{"compound": "Cd5STe4", "space_group": "R3m", "method": "r²SCAN", "mass per unit volume [g/cc]": 5.529, "mean nearest-neighbour distance [Å]": 2.749, "a [Å]": 4.543, "c-axis lattice parameter [Å]": 55.68, "average distance from the Cd site to its 4 nearest neighbors [Å]": 2.786}
{"compound": "ThB12 (thorium dodecaboride)", "space_group": "Fm-3m, #225", "system": "under 5 GPa pressure", "method": "GGA-PBEsol", "volume [Å3/atom]": 8}
{"compound": "As2 Hg1 O6", "space_group": "P-31m, #162", "system": "+2.25% biaxial strain parallel to (0001)", "method": "PET-OMat-S (machine-learned potential)", "volume [Å3/atom]": 12, "expt.": "unstrained As2 Hg1 O6 (P-31m): volume 11.28 Å³/atom (293 K, diffraction)"}
{"compound": "L12 PdAu3", "space_group": "Pm-3m, #221", "system": "-1.5% [001] uniaxial strain", "method": "GGA-PBEsol", "strain-induced change in total energy [meV per atom]": 0.718, "uniaxial stress (+ tensile, − compressive) [GPa]": -0.775}
{"compound": "Au1 In1 O1", "space_group": "Cmme, #67", "system": "under 9 GPa pressure", "method": "SCAN", "N(E) within ~0.4 eV of E_F [states/eV per atom]": 0.142}
{"compound": "Se2 Ta1 Te2 Zr1", "space_group": "Cm, #8", "method": "PBE+D3(BJ)", "calculated bandgap energy [eV]": 0.0}
{"compound": "RbTe2Se6", "space_group": "R-3m", "method": "r²SCAN", "mass per unit volume [g/cc]": 4.264, "mean nearest-neighbour distance [Å]": 2.716, "a [Å]": 9.545, "c-axis lattice parameter [Å]": 24.12, "average distance from the Rb site to its 6 nearest neighbors [Å]": 3.740}
{"compound": "ScMg2TaO6", "space_group": "Fm-3m", "method": "MACE-MPA-0 (machine-learned potential)", "remark": "without LO-TO splitting", "top zone-centre optical mode [cm⁻¹]": 903}